Calculated properties

TaBeB (11-22) surface [P-6m2, no. 187]
functional: DFT-r2SCAN
work function Φ: 4.50 eV

CuMg2AlTe4 [I-4], wavelength: 355, thickness: 2000, diameter: 80, bias: 5, gap: HSE06, bands: hse06
functional: HSE06, with r2SCAN's spin-orbit correction
calculated energy gap of the photodiode's absorbing layer: 2.41 eV

Ni11V2O16 [Cm, no. 8]
functional: r2SCAN+U
shear modulus: 82 GPa
E: 215 GPa

FeNiSb6 [C2/m, no. 12]
functional: DFT-r2SCAN
heat of formation: -0.08 eV per atom

SiPO3N [P1, no. 1]
functional: DFT-r2SCAN
V/N: 13.5 Å³ per atom

FeCoAl (01-12) surface [P3m1, no. 156]
functional: DFT-r2SCAN
specific surface energy: 2.17 J/m2

Ca3Mn2P4 [C2/m, no. 12]
functional: DFT-HSE06
calculated minimum direct energy gap: 0.30 eV

ordered Mg0.25Cd0.75Sb [Pc, no. 7], temperature: 300
functional: r2SCAN+rVV10
lattice contribution to the c-axis thermal conductivity at 300 K from Boltzmann transport theory at the r2SCAN level: 1.36 W/(m K)

LiMgAlF6 [P312, no. 149], temperature: 300
functional: DFT-PBEsol
lattice thermal conductivity along the most conductive direction at 300 K from the Boltzmann transport equation with PBEsol: 6.78 W/(m K)
orientation-averaged κph at 300 K with all elements monoisotopic, from PBEsol Boltzmann transport: 6.61 W/(m K)
τ_4ph⁻¹/τ_tot⁻¹ of heat-carrying modes (300 K, BTE, PBEsol): 6.0 %
MFP above which phonons contribute half of κL at 300 K from the Boltzmann transport equation with PBEsol: 15.9 nm
lattice thermal conductivity along the a axis at 300 K from the Boltzmann transport equation with the PBEsol functional: 6.48 W/(m K)
lattice thermal conductivity along the b axis at 300 K from the Boltzmann transport equation with PBEsol: 6.48 W/(m K)

YMg4Zr4 [I4/mmm, no. 139], spin-orbit: if heavy
functional: anisotropic Eliashberg theory in r2SCAN
r2SCAN superconducting critical temperature from the anisotropic Eliashberg equations with any spin–orbit coupling (SOC) correction applied: 3.9 K

Lu6Th2V5Re3B32 [Pm, no. 6], temperature: 300
functional: Boltzmann equation in PET-MAD, on a structure that the potential relaxed and DFT didn't
fractional contribution of the wave-like channel to κph at T = 300 K from the BTE using a machine-learning potential (MLP): 2.35 %
four-phonon scattering fraction for heat-carrying phonons at 300 K (BTE, MLIP): 4.1 %
mean free path above which phonons carry half of the heat at 300 K (Boltzmann transport, machine-learned potential): 135.6 nm
MLIP lattice thermal conductivity in the a direction at 300 K from the phonon BTE: 16.27 W/(m K)
κL along b at 300 K (BTE, MLIP): 13.80 W/(m K)
lattice contribution to the c-axis thermal conductivity at 300 K from Boltzmann transport theory with a machine learning potential (MLP): 15.44 W/(m K)

Sc2Ti5O13 [C2/c]
functional: DFT-r2SCAN
heat of formation: -3.44 eV per atom

chalcopyrite cadmium tin phosphide [I-42d, no. 122], temperature: 300, mass of: Cd, mass: 65.4
functional: Boltzmann equation in r2SCAN+rVV10, with Cd's mass set to 65.4
Tr(κph)/3 at T = 300 K from the phonon Boltzmann equation at the r2SCAN level, with one atomic species assigned a different mass: 23.59 W/(m K)
r2SCAN Boltzmann-transport lattice thermal conductivity κl along the best-conducting direction at 300 K after mass substitution on one element: 24.71 W/(m K)
smallest principal component of the lattice thermal conductivity tensor at 300 K from the Boltzmann transport equation with r²SCAN and a modified mass for one element: 23.03 W/(m K)
r2SCAN-BTE phonon thermal conductivity anisotropy factor (highest/lowest direction) at 300 K after changing the atomic mass of one element: 1.07
κ_lat (avg., isotopically pure, 300 K, r2SCAN-BTE, mass of one element modified): 24.94 W/(m K)
average frequency-normalised phonon broadening at 300 K from Boltzmann transport in r2SCAN with a modified mass for one element: 0.46 %

Lu5In5Te8Se2 [R-3m, no. 166]
functional: DFT-r2SCAN
V/N: 32.0 Å³ per atom

PdCu3Zn2 [P4/mmm, no. 123]
functional: DFT-r2SCAN
crystallographic density Dx: 9.38 g/cm³
signed distance to the hull of all other phases (positive above): 35 meV/atom
crystal binding energy relative to isolated atoms: 3.34 eV per atom
D(EF): 0.31 per eV per atom

K2LiNi3O6 [P-1, no. 2], temperature: 300
functional: Boltzmann equation in PET-OMat, on a structure that the potential relaxed and DFT didn't
average κL at 300 K (MLIP, BTE): 2.77 W/(m K)
κL,avg (300 K, isotopically pure, BTE, MLIP): 2.81 W/(m K)
mean relative phonon linewidth at 300 K (BTE, machine-learning potential): 2.80 %
fractional contribution of the wave-like channel to κph at T = 300 K from the BTE using a machine-learning potential (MLP): 21.00 %
four-phonon scattering fraction for heat-carrying phonons at 300 K (BTE, MLIP): 10.0 %
mean free path above which phonons carry half of the heat at 300 K (Boltzmann transport, machine-learned potential): 6.8 nm

BiGeSe3 [R-3, no. 148]
functional: Meep, on r2SCAN with the gap of HSE06
polarization extinction ratio (PER) of the wire grid at 365 nm: 47.4 dB
wire grid polarizer transmission (365 nm): 57 %

SnSb2Te4 [R3m, no. 160]
functional: r2SCAN+rVV10
remark: without scattering by electrons; metallic, and in good metals electrons carry most of the heat; the lattice part leaves out scattering by electrons, so may be too high
r2SCAN phonon thermal conductivity in the a direction at 300 K from Boltzmann transport theory: 1.59 W/(m K)
lattice thermal conductivity along the b axis at 300 K (BTE, r2SCAN): 1.59 W/(m K)
lattice contribution to the c-axis thermal conductivity at 300 K from Boltzmann transport theory at the r2SCAN level: 0.47 W/(m K)
r2SCAN-BTE orientationally averaged lattice thermal conductivity at 300 K in the isotopically pure limit: 1.22 W/(m K)
highest principal lattice thermal conductivity (LTC) at 300 K from an r2SCAN phonon BTE calculation: 1.59 W/(m K)
experiment: SnSb2Te4 (R-3m): thermal conductivity = 0.56 W/(m K) (320 K, less the electrons' part)

GeSi2O6 [P2_12_12_1, no. 19]
functional: r2SCAN, without spin-orbit coupling, over all directions
average electron effective mass: 0.64 m₀

Hf2TiPt3Zn3 (021) surface [Cmcm, no. 63]
functional: DFT-PBEsol
specific surface energy: 1.98 J/m2

Rb2GaAlSn4 [Cc]
functional: DFT-r2SCAN
heat of formation: -0.16 eV per atom

TiSn2O6 [P4_2/mnm, no. 136]
functional: DFT-r2SCAN
heat of formation: -2.33 eV per atom

ZnO [F-43m]
functional: DFT-HSE06
calculated band gap: 2.38 eV
experiment: band gap = 3.27 eV (zinc blende)

Hf5PtBi2 [I4/mcm, no. 140], gap: HSE06
functional: r2SCAN, with independent particles
film thickness required to reach an optical density of 3 at 193 nm: 41 nm
index of refraction of the film at 193 nm: 2.04
193 nm k value of the film: 2.53

BeSiP2 [Pca2_1, no. 29]
functional: DFT-r2SCAN
crystallographic density Dx: 2.46 g/cm³
signed distance to the hull of all other phases (positive above): -148 meV/atom
crystal binding energy relative to isolated atoms: 4.26 eV per atom

CuPd3O4 [Fmmm, no. 69]
functional: r2SCAN+U
V/N: 12.1 Å³ per atom

CuAu2TaTe4 [P4_2/n, no. 86]
functional: DFT-r2SCAN
shear modulus: 6 GPa
E: 17 GPa

NaNbO3 [Pc]
functional: DFT-r2SCAN
optical dielectric constant: 4.86
wavenumber of the lowest optical phonon at the Γ point: 69 cm^-1
highest Γ-point phonon frequency including LO–TO splitting: 917 cm^-1
mean wavenumber of the polar vibrational modes: 112 cm^-1

Ba2LaAu2Zn [P4/mmm, no. 123], spin-orbit: if heavy
functional: Eliashberg theory (on r2SCAN's linear response, with PBEsol's spin-orbit correction)
Tc (iso. Eliashberg, r2SCAN, incl. any SOC correction): 1.6 K
r2SCAN superconducting critical temperature from the anisotropic Eliashberg equations with any spin–orbit coupling (SOC) correction applied: 1.7 K
electron-phonon coupling strength from r²SCAN with any correction for spin-orbit interaction: 0.65
ω_log (r2SCAN, with any SOC correction): 7.1 meV
γ (r2SCAN, with SOC correction if any): 19.80 mJ/(mol K²)
clean-limit London penetration depth (r2SCAN, with any spin-orbit correction): 61 nm

TeSe [P3121]
functional: r2SCANh
calculated minimum direct energy gap: 1.69 eV
crystallographic density Dx: 5.14 g/cm³
signed distance to the hull of all other phases (positive above): -2 meV/atom
experiment: Se0.5Te0.5 (alloy, P3121): optical gap = 0.75 eV (approximate, nominal composition, optical absorption)

TiIr2Zn (110) surface [Fm-3m, no. 225]
functional: DFT-r2SCAN
work function Φ: 4.75 eV

LiPtSbS2 [Pca2_1, no. 29]
functional: r2SCAN+rVV10
compression modulus: 76 GPa